Simulation summary

monoclinic Pb$_{4}$SnSe$_{4}$Te (space group No. 8), point defect Se$_{\mathrm{Pb}}^{×}$ (site 3 of 4), 30-site supercell, all Δμ = 0 relative to the elemental phases by optB86b-vdW (remark: doubtful: it includes the strain energy of another functional's geometry) => formation enthalpy 2.54 eV
orthorhombic PtAgCuAl$_{3}$ (space group No. 25), point defect Al$_{\mathrm{Cu}}^{×}$, 24-site supercell, all Δμ = 0 relative to the elemental phases by hybrid DFT (HSE06) (remark: doubtful: it includes the strain energy of another functional's geometry) => formation enthalpy 0.23 eV
monoclinic FrAlPo$_{2}$ (space group No. 15), (100) face, t$_{film}$ = 11.2 Å by HLE16 => calculated VBM–CBM gap 1.74 eV
PbS (space group P63/mmc) by hybrid DFT (HSE06) => V/N 26.9 Å3/atom; vs measured: PbS (Fm-3m): volume = 26.15 Å³/atom (diffraction)